Ba2SrAu6 intermetallic [P-31m], neutral O(i) defect, 27-atom simulation cell | PBEsol (remark: doubtful: the average over energy may be far from the value at the Fermi level itself, and can even change the other way) | N(E) within ~0.4 eV of EF: 0.292 states/eV per atom
LaAuCu4 intermetallic [F-43m] | r2SCAN+SOC | N(E) within ~0.4 eV of EF: 0.441 states/eV per atom
Ba3Ga2 [P4/mbm], neutral Kr interstitial, 30-atom cell | HSE06 | N(E) within ~0.4 eV of EF: 0.843 states/eV per atom
Y2Sc2O (yttrium scandium oxide) [P4/mmm], neutral Vac(Sc) defect (14-fold site), 30-atom simulation cell | HSE06 | N(E) within ~0.4 eV of EF: 0.853 states/eV per atom
TaNbN (tantalum niobium nitride) [P-3m1], neutral H(i) defect, 24-atom simulation cell | HSEsol | N(E) within ~0.4 eV of EF: 0.348 states/eV per atom
YScAsSe [R3m], neutral Sc vacancy, 28-atom cell | HSE06 | N(E) within ~0.4 eV of EF: 0.373 states/eV per atom
Cu3Al [Pmmn], Na substituting for Al, 12.5% Na | r²SCAN | N(E) within ~0.4 eV of EF: 0.291 states/eV per atom
WCr4 [I4/m], neutral W-on-Cr antisite, 25-atom cell | SCAN | N(E) within ~0.4 eV of EF: 0.648 states/eV per atom
Ta15Ru intermetallic [Pm-3m], neutral Vac(Ta) defect (site 1 of 4), 32-atom simulation cell | HSE06 | N(E) within ~0.4 eV of EF: 0.879 states/eV per atom
orthorhombic MnAl6, Mo(Mn) defect, 1 out of 4 | HISS | N(E) within ~0.4 eV of EF: 0.201 states/eV per atom
NiBiSe (nickel bismuth selenide) [P2_13], neutral Se(Bi) defect, 24-atom simulation cell | r²SCAN | N(E) within ~0.4 eV of EF: 0.524 states/eV per atom
Ba2RuZnN (barium ruthenium zinc nitride) [P4/mmm] | HISS | N(E) within ~0.4 eV of EF: 0.471 states/eV per atom
SrHfPd2 intermetallic [P4/mmm] | AM05 | N(E) within ~0.4 eV of EF: 0.587 states/eV per atom
Sc3Ir2Co intermetallic [P-3m1] | vdW-DF2 | N(E) within ~0.4 eV of EF: 0.379 states/eV per atom | near-EF spin polarization: 16.27 % | largest atomic spin magnetic moment: 0.699 Bohr magnetons
NbCrN (niobium chromium nitride) [P4/nmm], P(N) defect, 1 out of 8 | HSE06 | N(E) within ~0.4 eV of EF: 0.270 states/eV per atom
SrNiCuGa intermetallic [R3m], Zn(Cu) defect, 1 out of 8 | r²SCAN | N(E) within ~0.4 eV of EF: 0.524 states/eV per atom
ZrPd14Bi intermetallic [P4/mmm] | SOGGA | N(E) within ~0.4 eV of EF: 1.069 states/eV per atom
Hf6NiTe2 (hafnium nickel telluride) [P31m] | SG4 | N(E) within ~0.4 eV of EF: 0.646 states/eV per atom
BaSi2 (barium silicide) [P6/mmm], Cs(Ba) defect, 1 out of 12 | PBEsol+D3(BJ)+U | N(E) within ~0.4 eV of EF: 0.528 states/eV per atom
Ca2Ga2Al5 [P4/mmm], neutral Al vacancy (12-fold site), 36-atom cell | SOGGA | N(E) within ~0.4 eV of EF: 0.346 states/eV per atom
Ta4AlC3 [P63/mmc], W substituting for Ta (3-fold site), 3.12% W | r²SCAN | N(E) within ~0.4 eV of EF: 0.321 states/eV per atom
Rh2Ni2AsP [P4mm], Cu(Rh) defect (next to 1 P), 1 out of 8 | TM (remark: doubtful: the cell isn't fully relaxed) | N(E) within ~0.4 eV of EF: 0.381 states/eV per atom
Ba5Cd6 intermetallic [P-6m2] | HSEsol+SOC | N(E) within ~0.4 eV of EF: 0.776 states/eV per atom
Mn2Co3Ni3 [P4mm] | PBEsol (remark: doubtful) | N(E) within ~0.4 eV of EF: 1.257 states/eV per atom | near-EF spin polarization: 47.48 % | largest atomic spin magnetic moment: 2.840 Bohr magnetons
HfNiGa intermetallic [P-62m] | optB88-vdW | N(E) within ~0.4 eV of EF: 0.413 states/eV per atom
Zr5Al3N [P63/mcm], S substituting for N, 1 in 4 | r²SCAN | N(E) within ~0.4 eV of EF: 0.665 states/eV per atom
Ba3Ta2TiO9 [P-3m1], N substituting for O (next to 2 Ta), 1 in 27 | HSE12s | N(E) within ~0.4 eV of EF: 0.194 states/eV per atom
Sr2Mn2O5 (strontium manganese oxide) [Pbam] | PBEsol (remark: not the ground state) | N(E) within ~0.4 eV of EF: 0.091 states/eV per atom | near-EF spin polarization: 43.42 % | largest atomic spin magnetic moment: 3.191 Bohr magnetons; vs experiment: ordered moment 3.44 μB (for Mn, at 20 K, by neutron diffraction, on a powder)
FeCoNiAu3 intermetallic [Pm] | r²SCAN | N(E) within ~0.4 eV of EF: 0.722 states/eV per atom | near-EF spin polarization: -60.75 % | largest atomic spin magnetic moment: 3.282 Bohr magnetons | formation energy referenced to the Amm2 phases of FeCoNi4 and FeCoAu4: 51.12 meV atom⁻¹
ScAuSi [P-6m2] | r2SCAN-L (remark: doubtful: the average over energy may be far from the value at the Fermi level itself, and can even change the other way) | N(E) within ~0.4 eV of EF: 0.420 states/eV per atom
W2TiMoSe8 (tungsten titanium molybdenum selenide) [Pmm2], neutral W(i) defect, 24-atom simulation cell | r2SCAN+rVV10 (remark: doubtful: the cells may differ in a second way, such as a distortion that only some of them made, so their differences needn't come from the stated change) | N(E) within ~0.4 eV of EF: 0.354 states/eV per atom
ZrTi3Pt4Si4 (zirconium titanium platinum silicide) [Pm], Ta(Ti) defect (site 1 of 3), 1 out of 6 | r²SCAN | N(E) within ~0.4 eV of EF: 0.421 states/eV per atom